DFT results

| formula | symmetry | observed | method | remark | volume per atom [Å³/atom] |
|---|---|---|---|---|---|
| LaPd2As2 | Fmmm | - | vdW-DF-cx | - | 19 |
| Ba3Zn3P2TeO14 | P321 | volume = 14.28 Å³/atom (293 K, diffraction) | PBE | - | 15 |
| Mg3Cd3S3TeSe2 | P31m | - | PET-MAD-S 1.6 (machine-learned potential) | - | 27 |
| CrTiCN | P4/mmm | - | MACE-MPA-0 (machine-learned potential) | not the ground state | 9 |
| Ge2Sc2SeTe4 | Cm | - | PBE | - | 29 |
| tantalum niobium carbide (Ta2NbC3) | P-3m1 | - | PET-OMat-S (machine-learned potential) | - | 11 |
| HgZnSSe | P3m1 | - | r2SCAN | - | 24 |
| TiVGeSi3 | C222 | - | PBEsol | - | 14 |
| CsPbBr2Cl | P4/mmm | - | MACE-MPA-0 (machine-learned potential) | - | 42 |
| lutetium fluoride (LuF3) | P-3m1 | - | WC | - | 14 |
| Nb2V2CN3 | Cm | - | PBE | - | 10 |
| HfZrN2 | P4/mmm | - | r2SCAN | - | 12 |